DFT results

Crystal & Space group & Case & measured & Theory & Result \\
\hline
MgAs$_{2}$O$_{6}$ & No. 113 & - & - & GGA-PBEsol & ρ 5.031 g/cc; mean nearest-neighbour distance 1.799 Å; cell parameter a 4.487 Å; lattice parameter c 8.858 Å \\
K4GeCS6 & P-62m & - & - & GGA-PBE & ρ 2.045 g/cc; mean nearest-neighbour distance 2.371 Å; cell parameter a 6.941 Å; lattice parameter c 8.437 Å; avg. 1NN shell distance (K site) 3.256 Å \\
Sc$_{2}$O$_{3}$ & No. 160 & - & Sc2O3 (cubic, Ia-3): density = 3.86 g/cm³ (293 K) & r²SCAN & ρ 3.740 g/cc; mean nearest-neighbour distance 2.051 Å; cell parameter a 3.397 Å; lattice parameter c 18.38 Å; minimum distance from Sc to any other atom 1.970 Å \\
γ-Si$_{3}$N$_{4}$ & No. 227 & under biaxial strain of -1.6% in the (001) plane & unstrained Si3N4 (γ, Fd-3m): density = 3.93 g/cm³ (structural data) & GGA-PBEsol & ρ 4.103 g/cc; mean nearest-neighbour distance 1.789 Å; minimum first-shell coordination distance d$_{min}$ of N 1.762 Å; longest N bond length in the first coordination shell 1.890 Å; strain perpendicular to the (001) plane 1.150 % \\
Ga$_{2}$AlN$_{2}$Sb & No. 156 & - & - & GGA-PBEsol & ρ 5.577 g/cc; mean nearest-neighbour distance 2.065 Å; cell parameter a 3.129 Å; lattice parameter c 22.21 Å; ⟨d$_{NN}$⟩ (Sb site, 4-fold coordination) 3.034 Å \\
wurtzite GaP & No. 186 & - & GaP (P63mc): a = 3.839, c = 6.34 Å (nanostructure, powder X-ray diffraction); GaP (zinc blende, F-43m): density = 4.138 g/cm³ & GGA-PBEsol & ρ 4.163 g/cc; mean nearest-neighbour distance 2.351 Å; cell parameter a 3.832 Å; lattice parameter c 6.317 Å; ⟨d$_{NN}$⟩ (P site, 4-fold coordination) 2.354 Å \\
Na$_{2}$TaNbO$_{6}$ & No. 146 & - & - & GGA-PBE & ρ 5.628 g/cc; mean nearest-neighbour distance 2.026 Å; cell parameter a 5.544 Å; lattice parameter c 13.82 Å; ⟨d$_{NN}$⟩ (Na site, 6-fold coordination) 2.522 Å \\
C15 MgZn2 & Fd-3m & started as R32 & MgZn2 (η', distorted Ni2In (B8_2) type, P21/m): density = 4.34 g/cm³ (density from lattice constants, precipitate in Al-Zn-Mg alloy, electron diffraction) & r²SCAN & ρ 5.359 g/cc; mean nearest-neighbour distance 2.718 Å; cell parameter a 7.271 Å; minimum distance from Zn to any other atom 2.571 Å \\
MoSSe & No. 187 & - & - & PBE+D3(BJ) & ρ 6.224 g/cc; mean nearest-neighbour distance 2.463 Å; cell parameter a 3.209 Å; lattice parameter c 12.38 Å; ⟨d$_{NN}$⟩ (Mo site, 6-fold coordination) 2.463 Å \\
SnVN$_{2}$ & No. 166 & - & - & GGA-PBEsol & ρ 6.971 g/cc; mean nearest-neighbour distance 2.172 Å; cell parameter a 2.933 Å; lattice parameter c 18.96 Å; ⟨d$_{NN}$⟩ (Sn site, 12-fold coordination) 2.816 Å \\
NiAg & No. 221 & - & - & GGA-PBEsol & ρ 10.27 g/cc; mean nearest-neighbour distance 2.596 Å; cell parameter a 2.997 Å; minimum distance from Ag to any other atom 2.596 Å \\
Pt$_{3}$SSe$_{4}$Te & No. 8 & - & - & PBE+D3(BJ) & ρ 9.288 g/cc; mean nearest-neighbour distance 2.477 Å; cell parameter a 11.32 Å; cell parameter along the b axis 3.548 Å; lattice parameter c 10.66 Å; conventional-cell β 117.6 degrees \\